Computed values

SnVS4, 2D form, -0.75% biaxial strain in its plane; PBEsol; density of states N(E) averaged over approximately EF ± 0.2 eV 0.437 states/eV per atom; spin polarisation in the vicinity of the Fermi level 45.64 %; highest spin magnetic moment among all atomic sites 0.670 μ_B; strain-induced change in total energy 1.413 meV per atom; avg. in-plane σ2D (tension > 0) -0.688 N/m
YAlO3 [R-3]; LDA; single-crystal elastic constant C13 113.4 GPa; single-crystal elastic constant C33 288.3 GPa; single-crystal elastic constant C44 82.35 GPa; ν (Hill average) 0.329; polycrystalline longitudinal sound velocity 7.595 km s⁻¹; shear sound speed (polycrystalline) 3.832 km s⁻¹; vs experiment: YAlO3 (perovskite structure, Pnma): longitudinal speed of sound 8.12 km/s (polycrystal), transverse speed of sound 4.57 km/s (polycrystal)
SnSSe [P3m1]; optB86b-vdW; volume per atom 25 Å3/atom
Pb4S2TeSe [Pm]; rVV10 (remark: without LO-TO splitting); highest-frequency Γ mode without LO–TO splitting 212 cm^-1
In2Ga2SeTe3 [Fmm2]; PBE (remark: without LO-TO splitting); highest-frequency Γ mode without LO–TO splitting 198 cm^-1
In2EuSi2 [P4mm]; PW91; highest spin magnetic moment among all atomic sites 7.017 μ_B
B1 ZnO; LDA; volume per atom 9 Å3/atom; vs experiment: ZnO (P63mc): volume 11.90 Å³/atom (293 K, diffraction)
Cu [Fm-3m]; PBE+SOC; density of states N(E) averaged over approximately EF ± 0.2 eV 0.304 states/eV per atom; mean magnitude of the group velocity on the Fermi surface 10.88 10⁵ m/s
TiHfO4 [P21/c], +6.75% shear strain between [001] and [010]; PBE; me* 1.06 mₑ
Ti3TaC4 [Pm-3m]; r²SCAN; volume per atom 10 Å3/atom
GeSi2N4 [P21/m]; PBE; calculated minimum direct band gap 3.620 eV
Ti3HfO8 [Immm], +1% uniaxial strain along [010]; PBE; strain-induced change in total energy 1.201 meV per atom; tension-positive uniaxial stress 3.632 GPa
nitratine (NaNO3) [R-3c], -3% biaxial strain in the (0001) plane; PBE; strain-induced change in total energy 5.398 meV per atom; direction-averaged in-plane stress σip (positive for tension) -1.952 GPa
Ta2ZrC3 [P-3m1], +2.4% uniaxial strain along [0001]; optB88-vdW; density of states N(E) averaged over approximately EF ± 0.2 eV 0.305 states/eV per atom
Ni7PdCoFe3 [Pmm2]; PET-OMat-S (machine-learned potential); bulk modulus K 131 GPa
AlAgTe2 [P-3m1]; PW91; density of states N(E) averaged over approximately EF ± 0.2 eV 0.167 states/eV per atom; mean magnitude of the group velocity on the Fermi surface 4.841 10⁵ m/s
Hf2TiS3Se3, sheet; SCAN; calculated minimum direct band gap 0.530 eV
ilmenite-type SnZnO3 [R-3], +1% biaxial strain in the (0001) plane; PET-OMat-S (machine-learned potential) (remark: without LO-TO splitting); highest-frequency Γ mode without LO–TO splitting 573 cm^-1
Ni7Co2Fe2Mn [Pmmm]; PET-OMat-S (machine-learned potential); volume per atom 11 Å3/atom
Bi2GaIn [P4/mmm], +4.5% biaxial strain in the (001) plane; MS2; density of states N(E) averaged over approximately EF ± 0.2 eV 0.538 states/eV per atom
Zn2Cd3O5 [R-3m]; PBE; lattice parameter along the a axis 3.236 angstrom; unit-cell parameter c 40.12 angstrom; crystal density 7.500 g/cm3; mean nearest-neighbor separation 2.266 angstrom; min. Cd–1NN distance 2.354 angstrom; maximum distance from Cd to its first-shell neighbors 2.370 angstrom
In3Mg [I4/mmm]; LDA; density of states N(E) averaged over approximately EF ± 0.2 eV 0.400 states/eV per atom; mean magnitude of the group velocity on the Fermi surface 12.78 10⁵ m/s; Hill-averaged shear modulus GH 8.01 GPa; modulus of elasticity (Hill average) 22.74 GPa; energy relative to the P4/mmm phase -6.15 meV per atom; ν (Hill average) 0.419
Al2GaInSe6 [Cm], +2.4% biaxial strain in the (001) plane, other dimensions held; r²SCAN (remark: doubtful); direction-averaged hole mass mh (harmonic mean) 0.793 mₑ
Ti3Ba4O10 [Cmce]; PET-OMat-S (machine-learned potential); volume per atom 14 Å3/atom
WMoS4 [P21/c], at 5 GPa; PBE; spin polarisation in the vicinity of the Fermi level -2.77 %
Ge2N2O [Cc], +1% uniaxial strain along [010]; PBEsol; direction-averaged hole mass mh (harmonic mean) 1.808 mₑ
SnGe6Si3 [Cm], +2.4% uniaxial strain along [100]; r2SCAN+rVV10; calculated minimum direct band gap 0.560 eV
Cd2BeTe3 [P3m1]; WC; calculated minimum direct band gap 1.065 eV
AgCoO2 [P4/mmm]; LAK (remark: not the ground state); total magnetic moment per atom 0.8 Bohr magnetons per atom
PbCuOF [P4/nmm]; PBE; volume per atom 14 Å3/atom
trigonal Te [P3121]; PBE; wavenumber of the lowest-lying optical phonon at the Brillouin zone centre (negative if imaginary) 82.00 cm^-1
K2GeBr6 [P4/mnc]; PET-MAD-S 1.6 (machine-learned potential) (remark: without LO-TO splitting); highest-frequency Γ mode without LO–TO splitting 221 cm^-1